Simulation summary

Mn7S2Cl10 (C2/m) | r2SCAN+U | magnetic moment per atom: 0.00 μ_B/atom
LuBr3 (R-3) | PBE | D_calc: 4.34 g cm⁻³ | formation energy with respect to competing phases: -399 meV per atom | E_coh: 3.93 eV per atom [experiment: density 5.17 g/cm³ (rhombohedral)]
magnesium iodide (MgI₂) (#122) | HSE06 | computed smallest direct band-gap energy E_g,dir: 4.65 eV
CoCu₂O₄ (#160) | r2SCAN+U | max. atomic moment: 2.57 Bohr magnetons | J_s: 0.68 T | abs((N_↑ − N_↓)/(N_↑ + N_↓)) at E_F: 95 % | lowest energy among non-FM spin configurations, referenced to FM: 92 meV per magnetic atom
Cs₃I₉Mo₂ (#160) | r2SCAN+rVV10 | volume per atom: 40.6 A^3/atom [experiment: Cs3I9Mo2 (P63/mmc): volume 40.18 Å³/atom (diffraction)]
2H-MoTe2 (P63/mmc) | r2SCAN+D4 | vacuum-level shift from one side of a freestanding layer to the other: 0.00 eV
FeGe₄Mn₃ (#146) | PBE | E_f: -0.09 eV per atom
HINa₂O (#11) | PBE | E_f: -1.28 eV per atom